DFT results

PBE run on Ba2TiSnO6 in P4/mmm, no. 123 (remark: doubtful) finished: calculated electronic band gap = 1.81 eV
PBEsol run on Ni2SSe in P-6m2, no. 187, under 1.5 GPa finished: D(E) averaged from about 0.2 eV below to about 0.2 eV above EF = 0.613 states/eV per atom, average electron speed at the Fermi level = 3.868 10⁵ m/s
LDA run on Ba2SrPBi in P4/mmm, no. 123 finished: c44 = 9.36 GPa, Poisson's ratio νH in the Hill approximation = 0.290, isotropic aggregate VP = 3.365 km s⁻¹, S-wave velocity of the polycrystalline material = 1.829 km s⁻¹, Debye temperature from elastic wave velocities = 183.7 K
PBEsol run on silicon-II, [110] axis strained by +2.4%, remaining dimensions unchanged finished: minimum optical phonon frequency ω_min at the Γ point (imaginary modes negative) = 124.0 cm⁻¹
PBEsol run on rhombohedral aluminium carbide, +4.5% (11-20) biaxial strain (remark: without LO-TO splitting) finished: highest optical phonon frequency at Γ = 748 cm⁻¹ [lab value: Al4C3 (R-3m): highest zone-centre phonon = 864 cm⁻¹ (the highest of six Raman-active modes, at room temperature, by Raman spectroscopy, on a powder)]
revTPSS run on PbCdSeTe in R3m, no. 160, ε_[0001] = -1.6%, uniaxial finished: V/N = 28.1 A^3/atom
MACE-MPA-0 (machine-learned potential) run on Sr2CuSbO6 in Fm-3m, no. 225, [001] axis strained by +2%, remaining dimensions unchanged finished: strain energy Es = 2.457 meV atom⁻¹, longitudinal stress in uniaxial tension (+) or compression (−) = 2.861 GPa
GFN1-xTB (tight binding) run on C (carbon), free-standing 2D crystal, under an in-plane biaxial strain of +1.2% (remark: without LO-TO splitting) finished: highest optical phonon frequency at Γ = 1429 cm⁻¹
PBEsol run on MoCu in P4/nmm, on the lattice of TiCu finished: basal-plane ρλ = 8.894 10⁻¹⁶ Ω m², c-axis resistivity–mean free path product = 12.18 10⁻¹⁶ Ω m²
PET-OMAD-S (machine-learned potential) run on Ge5SiN8 in I-4 finished: minimum optical phonon frequency ω_min at the Γ point (imaginary modes negative) = 149.8 cm⁻¹
GLLB-SC run on 3R-WS2 in R3m, at 3 GPa finished: calculated electronic band gap = 1.11 eV [lab value: WS2 (3R, R3m) at ambient pressure: optical gap = 2.07 eV]
PBE run on CuCo2InO4 in C2/m, no. 12, -1% (001) biaxial strain finished: calculated electronic band gap = 0.00 eV
PBE+D3(BJ) run on α-TiNBr in Pmmn, +1.5% biaxial strain in the (001) plane, other dimensions held (remark: doubtful) finished: harmonic average of the effective mass of holes over crystal directions = 0.259 mₑ
PBEsol run on W2CrMoO12 in Imm2, no. 44, under 8 GPa finished: V/N = 12.9 A^3/atom
PBEsol run on MgZn3O4 in Amm2, no. 38, -2.4% (010) biaxial strain finished: longest Mg–neighbour distance in the first coordination sphere = 1.979 Å, perpendicular strain ε⊥ along the (010) normal = 2.660 %
rev-vdW-DF2 run on NbNBr in P3m1, no. 156 finished: E_f = -0.84 eV per atom
rigid-ion Morse (force field) run on ZrGeO4 in P2/c (remark: without LO-TO splitting) finished: highest optical phonon frequency at Γ = 976 cm⁻¹ [lab value: ZrGeO4 (I41/a): highest zone-centre phonon = 802 cm⁻¹ (powder, Raman spectroscopy)]
rev-vdW-DF2 run on AlPS4 (aluminum thiophosphate) in I222, no. 23, +2.4% (001) biaxial strain finished: strain energy Es = 4.854 meV atom⁻¹, average of the two in-plane principal stresses (tension taken as positive) = 1.383 GPa
PBEsol run on Co2FeTl in Fm-3m finished: magnetization M = 1.30 μ_B/atom
HSEsol run on Ga3AlAs4 in P3m1, +1.5% uniaxial strain along [0001], other dimensions held finished: calculated electronic band gap = 1.26 eV [lab value: Ga0.75Al0.25As (alloy, F-43m): band gap = 1.81 eV (film, 300 K, direct, reflectivity)]
PBEsol run on Hg4Te2SeS in Cm finished: E_f = -0.03 eV per atom
PET-MAD-S 1.6 (machine-learned potential) run on CsGeClI2 in P4/mmm, no. 123 finished: bulk modulus B = 21 GPa
mBJ run on CdHgZnSe3 in P3m1, no. 156 finished: harmonic average of the effective mass of holes over crystal directions = 0.314 mₑ
WC run on SnCdGe2As4 in Cm, no. 8 finished: D(E) averaged from about 0.2 eV below to about 0.2 eV above EF = 0.315 states/eV per atom
r2SCAN run on MnNbAs2 in P-3m1, no. 164, (0001) biaxial strain, ε∥ = +2%, ε⊥ = 0 finished: magnetization M = 0.86 μ_B/atom
PBE run on Al3AsSb2 in P-4m2, no. 115 finished: V/N = 27.9 A^3/atom
PET-OMat-S (machine-learned potential) run on MoNi2Cu in P-6m2, no. 187 finished: E_f = 0.10 eV per atom
PBEsol run on NbRuN2 in P-6, no. 174, under 6 GPa finished: D(E) averaged from about 0.4 eV below to about 0.4 eV above EF = 0.612 states/eV per atom
PBEsol run on InAlAsSb in Pm, no. 6 finished: a = 7.488 Å, b-axis length = 4.316 Å, c lattice constant = 7.499 Å, density ρ = 4.920 g/cc, mean NN distance = 2.575 Å
MACE-MPA-0 (machine-learned potential) run on NbWAl10 in P312, no. 149, +3% (0001) biaxial strain finished: V/N = 16.1 A^3/atom
r²SCAN+rVV10 run on Sn2SiC in R3m, no. 160, under 2 GPa finished: D(E) averaged from about 0.2 eV below to about 0.2 eV above EF = 0.392 states/eV per atom, average electron speed at the Fermi level = 7.595 10⁵ m/s
r2SCAN run on Nb2Te3Se, free-standing 2D crystal (remark: doubtful: it includes the strain energy of another functional's geometry) finished: E_f = -0.58 eV per atom